r2SCAN+rVV10 run on ordered WS₀.₅Se₁.₅ in P3m1 finished: calculated electronic band gap = 0.9 eV
LDA (VWN) run on YNbSe2Te2 in P-6m2, at 4 GPa finished: calculated electronic band gap = 0.0 eV
AM05 run on Ge₇Si₄Sn₃ in R3m, R3m chemical order, 29% hetero-pairs finished: ΔE_f = 0.1 eV per atom
MACE-MPA-0 (machine-learned potential) run on TlNaI2 in P4/mmm, on the lattice of TlInI2 finished: lowest Γ-point phonon frequency excluding acoustic modes (imaginary reported as negative) = -46.24 cm^-1
rVV10 run on B₂GaN₂Sb in Cm finished: density of states N(E) averaged over approximately E_F ± 0.2 eV = 0.288 states/eV per atom
revPBE+D3 run on Cl₆Li₅Na in C2/m finished: calculated E_g (direct) = 6.642 eV
LDA run on ordered In₀.₂₅Al₀.₇₅P₀.₅As₀.₅ in Pmm2 finished: calculated electronic band gap = 1.1 eV
PBEsol run on Cl₂NiO₈, 2D form, isotropic in-plane strain of +0.5% finished: electron affinity (EA) = 6.3 eV
MACE-MPA-0 (machine-learned potential) run on ordered MgGe₀.₅Si₀.₅O₃ in R3 finished: lowest Γ-point phonon frequency excluding acoustic modes (imaginary reported as negative) = 227.9 cm^-1
PBEsol run on BiO₆Sr₂Ta in Pmm2, under 8 GPa finished: cell parameter a = 3.946 Å, unit-cell edge length b = 7.588 Å, unit-cell edge length c = 5.020 Å, density = 7.304 g/cm^3, mean NN distance = 2.070 Å, shortest Sr–neighbor distance in the first coordination shell = 2.361 Å
PBEsol run on PdPb2Zn in Pmm2 (remark: doubtful) finished: average electron speed at the Fermi level = 8.240 10⁵ m/s
PBE run on Ag₃Co₂ in R3̄m finished: density = 9.630 g/cm^3, mean NN distance = 2.757 Å, cell parameter a = 2.757 Å, unit-cell edge length c = 34.69 Å, average nearest-neighbor distance at the 12-coordinate Ag site = 2.798 Å
LDA run on NaI in Fm-3m finished: one-third of the trace of the high-frequency dielectric tensor = 3.632, n_avg (long-wavelength limit, mean over directions) = 1.906, refractive index difference n_e − n_o = 0.000; vs measured: electronic permittivity 2.96 (squared refractive index extrapolated from visible to infinite wavelength), refractive index 1.77 (single crystal, Tl-activated scintillator)
HSE06 run on K₅NaSe₃ in P6̄2m finished: calculated electronic band gap = 2.0 eV
PBE run on ordered Sn₀.₅Ge₀.₂₅Si₀.₂₅O₂ in Pm, under biaxial strain of +0.5% in the (001) plane finished: average volume per atom = 11 A^3/atom
MACE-MPA-0 (machine-learned potential) run on IrNi in Imma finished: bulk modulus = 283 GPa
RPBE run on Hf3SnO8 in P-4m2 finished: calculated electronic band gap = 2.8 eV
PET-MAD-S 1.6 (machine-learned potential) run on Al₂BGaN₄ in Fmm2 finished: ΔE_f = -1.1 eV per atom
HSE06@PBE run on LaAlO3 in Imma, +2.4% biaxial strain in the (001) plane finished: calculated electronic band gap = 5.5 eV; vs measured: unstrained LaAlO3 (amorphous): band gap 5.6 eV
GFN1-xTB (tight binding) run on TiO₂ (titania) in P3₁21, +1% axial strain along [0001] at fixed cross-section finished: electron effective mass m* = 2.07 mₑ; vs measured: unstrained TiO2 (anatase, I41/amd): electron mass 1 m_e (smallest effective mass, slightly oxygen-deficient)
r2SCAN run on RbAu4In2 in I4/mcm, -0.8% uniaxial strain along [001] finished: density of states N(E) averaged over approximately E_F ± 0.4 eV = 0.337 states/eV per atom, energy relative to the unstrained structure = 0.698 meV atom⁻¹, σ (uniaxial, tension positive) = -1.199 GPa
SCAN run on ordered In₀.₇₅Ga₀.₂₅ in Cmmm finished: density of states N(E) averaged over approximately E_F ± 0.2 eV = 0.378 states/eV per atom
PBE run on B₆Ni₂₁Ta₂ in Fm3̄m finished: ΔE_f = -0.3 eV per atom
LAK run on Ta₂O₅ (tantala) in Cm finished: hole conductivity effective mass (directional harmonic mean) = 2.312 mₑ
MACE-MPA-0 (machine-learned potential) run on In3Ga2P2As3 in R3m finished: average volume per atom = 26 A^3/atom
LDA run on LaLiO₁₂Sr₂Ti₄ in I4/mmm finished: cell parameter a = 5.435 Å, unit-cell edge length c = 15.37 Å, density = 5.155 g/cm^3, mean NN distance = 2.075 Å
PBEsol run on AuGaLi₂ in F4̄3m, under 15 GPa finished: average volume per atom = 13 A^3/atom; vs measured: AuGaLi2 (F-43m) at ambient pressure: volume 14.81 Å³/atom (diffraction)
PBE run on SiC (silicon carbide) in Imm2, under biaxial strain of -4.5% in the (001) plane finished: calculated electronic band gap = 0.0 eV; vs measured: unstrained SiC (phase not stated): band gap 2.3 eV (298 K, one of two polymorphs)
LDA run on TlGaSeTe in P4/mbm finished: configurational energy (Fmmm ordering taken as zero) = -6.203 meV atom⁻¹
AM05 run on Ge₄NiPd₂Pt in Pm, (001) plane strained biaxially by +1%, remaining dimensions unchanged finished: density of states N(E) averaged over approximately E_F ± 0.2 eV = 0.323 states/eV per atom
LDA run on CsCl-type ruthenium monosilicide (remark: without LO-TO splitting) finished: maximum zone-center phonon frequency (no LO-TO splitting) = 238 cm^-1
vdW-DF run on ordered HgS₀.₅Te₀.₅ in P3m1, under biaxial strain of +1% in the (0001) plane finished: lowest Γ-point phonon frequency excluding acoustic modes (imaginary reported as negative) = 10.19 cm^-1